Calculated properties

| crystal | space group | system | theory | remark | result | measured |
|---|---|---|---|---|---|---|
| ordered AlP0.5Sb0.5 | R3m, rhombohedral | under biaxial strain of +2% in the (0001) plane | PET-OMat-S (machine-learned potential) | without LO-TO splitting | ω_max(Γ) 401 cm^-1 | - |
| ordered Cd0.5Zn0.5S0.5Se0.5 | Pmm2, orthorhombic | - | PBE0@PBE | - | calculated direct band gap 2.499 eV | Cd0.5Zn0.5S0.5Se0.5 (wurtzite, P63mc): band gap 2.45 eV (film, 300 K, optical transmission) |
| FeCoPtNi | Pmmm, orthorhombic | -1.6% strain applied along the [001] axis | DFT-PBEsol | - | magnetic moment 1.40 μB per atom | unstrained FeCoPtNi (alloy, Fm-3m): saturation moment per atom 1.452 μB (50 K, isothermal magnetization) |
| Si2P2O | I4/mmm, tetragonal | - | DFT-PBE | - | calculated band gap E_g 0.00 eV | - |
| Ga2NP | R3m, rhombohedral | -1.6% strain applied along the [0001] axis | DFT-PBEsol | - | length of lattice vector a 3.523 Å; unit-cell edge length c 17.20 Å; ρ_calc 4.969 g/cm^3; average nearest-neighbor distance 2.056 Å; d_min(N–first shell) 1.940 Å; distance from nitrogen to the furthest atom in its first coordination sphere 2.101 Å | - |
| rock-salt CsF | Fm-3m | - | DFT-r2SCAN | - | one-third of the trace of the high-frequency dielectric tensor 2.275; long-wavelength index of refraction (isotropic average) 1.508; extraordinary minus ordinary refractive index 0.000 | electronic permittivity 2.16 (293 K), refractive index 1.478 (cubic, at 589 nm, 298 K) |
| Ti4Cr4CN7 | Amm2, orthorhombic | - | DFT-PBEsol | - | volume 9.0 A^3/atom | - |
| ordered ZnGe0.5Si0.5N2 | P2_1, monoclinic | under biaxial strain of -1.5% in the (001) plane | vdW-DF-cx | - | calculated band gap E_g 3.02 eV | - |